Calculated properties

Compound, Symmetry, Case, Theory, Remark, Result, observed
TlI, I41/a, -, DFT-HSE06, -, calculated direct band gap 2.92 eV, TlI (Cmcm): band gap = 2.8 eV
triclinic GeHf₃O₈, No. 1, -, DFT-PBE, -, calculated direct band gap 4.06 eV, -
orthorhombic KP₅, No. 44, -, DFT-HSE06, -, calculated direct band gap 2.15 eV, -
NaBiMo2O8, I-4, -, r²SCANh, -, calculated direct band gap 4.15 eV; crystallographic density D_x 5.83 g/cm^3; formation energy ΔE_cp relative to the most competing phases -31 meV per atom, "density = 5.713 g/cm³ (scheelite-type, single crystal, calculated from X-ray cell)"
T′-Sm2CuO4, I4/mmm, -, DFT-r2SCAN, 4f levels left out, calculated direct band gap 0.91 eV, -
monoclinic Ge₂Hg₃K₂Te₈, No. 5, -, r²SCAN+rVV10, -, calculated direct band gap 0.65 eV, -
hexagonal BP, No. 187, -, DFT-r2SCAN, -, calculated direct band gap 0.99 eV, "BP (F-43m): smallest direct gap = 4.25 eV (film, photo- and electroreflectance)"
monoclinic GeO₆Te₂, No. 4, -, DFT-PBE, -, calculated direct band gap 3.12 eV, -
rhombohedral Bi₂HgK₄, No. 166, -, DFT-PBE, -, calculated direct band gap 0.43 eV, -
tetragonal CoF₄Ni, No. 109, -, r²SCAN+U, -, calculated direct band gap 4.00 eV, -
Sn2P2Se6, P21/c, -, DFT-HSE06, -, calculated direct band gap 2.04 eV, band gap = 1.73 eV (single crystal)
schafarzikite-type O₄Sb₂Zn, -, NSP calculation, r²SCAN+U, -, calculated direct band gap 3.04 eV, -
Hg2HfI6, P1, -, vdW-DF3-opt2, -, calculated direct band gap 1.64 eV, -
Ca3WO6, R-3c, -, r²SCAN+U, -, calculated direct band gap 3.75 eV, -
orthorhombic CoLiO₂, No. 51, -, DFT-HSE06, -, calculated direct band gap 2.62 eV, -
CsK2Cd3P3, P-62m, -, DFT-HSE06, -, calculated direct band gap 0.97 eV, -